DFT results

formula; space group; case; theory; remark; result; observed
1T-tantalum disulphide; P-3m1; 2D sheet, 3 layers; LDA; -; work function 5.35 eV; TaS2 (P-3m1): work function = 5.2 eV
ordered Cs0.75K0.25F; Pm-3m; -; PET-MAD-S 1.6 (machine-learned potential); doubtful: the cell and its end members may not have kept one structure; energy of mixing from CsF and KF in the Fm-3m structure 43.29 meV/atom; -
zinc silicon nitride (ZnSiN2); P3m1; -; revTPSS; -; "calculated widest gap near the Fermi level 0.595 eV; calculated gap between filled and empty levels 0.595 eV"; -
GeSiCSn; P3m1; neutral V_Sn (site 2 of 3), 36-atom cell; PBEsol; -; density of states within about 0.4 eV of the Fermi level 0.144 states/eV per atom; -